First-principles data

Task: estimate the DFT-LDA result for the (001) surface of α-cristobalite SiO2 (P41212) (10.7 Å film).
Answer: theoretical minimum direct band gap 3.603 eV
In the lab, bulk SiO2 (P42/mnm) shows an optical gap of 8.75 eV (single crystal, 290 K, optical absorption threshold).

Task: estimate the PBE+D3(BJ) result for an ordered CuCl0.5I0.5(010) slab (Pmc2_1) (film thickness 7.0 Å).
Answer: theoretical minimum direct band gap 1.659 eV

Task: estimate the HSEsol result for GaInSSe (P-3m1).
Answer: theoretical minimum direct band gap 1.385 eV

Task: estimate the HSE06@PBE result for a SnHfO4(100) slab (Cmmm) (film thickness 6.8 Å).
Answer: theoretical minimum direct band gap 3.497 eV